compound, space group, system, functional, remark, result, experimental value
orthorhombic CdSe2Sn2Te, Fmmm, -, DFT (LDA), doubtful: it includes the strain energy of another functional's geometry, formation energy -0.39 eV/atom, -
tetragonal F6MgMnRb2, P4/mmm, biaxially strained by +1% in the (001) plane, LDA+U, not the ground state, largest spin moment on one atom 4.548 μB, -
tetragonal CO2, P42/mnm, -, HSE06+D3, doubtful: two programs disagree under rVV10, volume 15.2 Å³/atom, "CO2 (Pa-3): volume 14.82 Å³/atom (150 K, diffraction)"
Ba2UZnO6, Fm-3m, +3% biaxial strain in the (001) plane, HISS, -, calculated band gap 4.42 eV, -